Computed values

Compound	Space group	Theory	Result	measured
Cd2Mg2STe3	Pmm2	r²SCAN	density 4.531 g/cm³; nearest-neighbor distance averaged over all atoms 2.697 Å; lattice parameter a 4.490 Å; unit-cell parameter b 4.507 Å; c lattice constant 12.46 Å; average nearest-neighbor distance at the 4-coordinate Mg site 2.714 Å	-
BaSi2	No. 191	GGA-PBEsol	density 4.430 g/cm³; nearest-neighbor distance averaged over all atoms 2.722 Å; lattice parameter a 4.091 Å; c lattice constant 5.003 Å; minimum pair distance r_min around Ba sites 3.441 Å	a = 4.39, c = 4.83 Å (diffraction); BaSi2 (orthorhombic BaSi2 type, Pnma): density 3.68 g/cm³
CaY2Ag2Au	No. 107	r²SCAN	density 7.314 g/cm³; nearest-neighbor distance averaged over all atoms 3.086 Å; lattice parameter a 5.114 Å; c lattice constant 21.90 Å; mean first-shell distance ⟨R⟩ for the Ag site 3.335 Å	-
Sc4NbTe4	No. 12	r²SCAN	density 5.538 g/cm³; nearest-neighbor distance averaged over all atoms 2.884 Å; lattice parameter a 15.58 Å; unit-cell parameter b 3.959 Å; c lattice constant 9.374 Å; β (conventional cell) 125.7 °	-
NiZnGe	No. 47	r²SCAN	density 7.359 g/cm³; nearest-neighbor distance averaged over all atoms 2.420 Å; lattice parameter a 2.701 Å; unit-cell parameter b 3.937 Å; c lattice constant 4.173 Å; average nearest-neighbor distance at the 10-coordinate Ge site 2.643 Å	-
TlPF4	No. 5	r²SCAN	density 4.751 g/cm³; nearest-neighbor distance averaged over all atoms 1.886 Å; lattice parameter a 8.281 Å; unit-cell parameter b 4.805 Å; c lattice constant 6.052 Å; β (conventional cell) 115.3 °	-
Au2AgSn2	No. 164	r²SCAN	density 10.91 g/cm³; nearest-neighbor distance averaged over all atoms 2.791 Å; lattice parameter a 4.680 Å; c lattice constant 5.931 Å; average nearest-neighbor distance at the 8-coordinate Au site 2.892 Å	-
CdPbBi2	No. 122	r²SCAN	density 7.686 g/cm³; nearest-neighbor distance averaged over all atoms 2.931 Å; lattice parameter a 6.825 Å; c lattice constant 13.68 Å; Pb–neighbour distance averaged over the 4 closest atoms 3.014 Å	-
SrHg2Sn2	No. 139	r²SCAN	density 8.466 g/cm³; nearest-neighbor distance averaged over all atoms 3.004 Å; lattice parameter a 4.776 Å; c lattice constant 12.49 Å; average nearest-neighbor distance at the 8-coordinate Sn site 3.172 Å	-
ScTi2N3	P-3m1	r²SCAN	density 5.047 g/cm³; nearest-neighbor distance averaged over all atoms 2.143 Å; lattice parameter a 3.051 Å; c lattice constant 7.459 Å; average nearest-neighbor distance at the 6-coordinate Ti site 2.132 Å	-
In3BP4	No. 25	r²SCAN	density 4.597 g/cm³; nearest-neighbor distance averaged over all atoms 2.276 Å; lattice parameter a 3.888 Å; unit-cell parameter b 7.880 Å; c lattice constant 5.649 Å; average nearest-neighbor distance at the 4-coordinate In site 2.536 Å	-
Ge3C	Imm2	r²SCAN	density 5.605 g/cm³; nearest-neighbor distance averaged over all atoms 2.024 Å; lattice parameter a 3.580 Å; unit-cell parameter b 12.05 Å; c lattice constant 6.316 Å; Ge–neighbour distance averaged over the 4 closest atoms 2.294 Å	-
HfZrTiSe4S2	No. 8	r2SCAN+D3(BJ)	density 5.502 g/cm³; nearest-neighbor distance averaged over all atoms 2.540 Å; lattice parameter a 13.51 Å; unit-cell parameter b 3.660 Å; c lattice constant 8.898 Å; β (conventional cell) 106.9 °	-
SnPb3F4Br4	Cm	rVV10	density 5.849 g/cm³; nearest-neighbor distance averaged over all atoms 2.587 Å; lattice parameter a 12.23 Å; unit-cell parameter b 9.014 Å; c lattice constant 6.611 Å; β (conventional cell) 117.8 °	-
AgAlSnTe4	No. 82	r²SCAN	density 5.335 g/cm³; nearest-neighbor distance averaged over all atoms 2.686 Å; lattice parameter a 6.328 Å; c lattice constant 11.88 Å; average nearest-neighbor distance at the 3-coordinate Te site 2.744 Å	-
Ga3AlPAs3	Pmm2	r²SCAN	density 4.609 g/cm³; nearest-neighbor distance averaged over all atoms 2.425 Å; lattice parameter a 3.973 Å; unit-cell parameter b 3.973 Å; c lattice constant 11.23 Å; average nearest-neighbor distance at the 4-coordinate P site 2.393 Å	-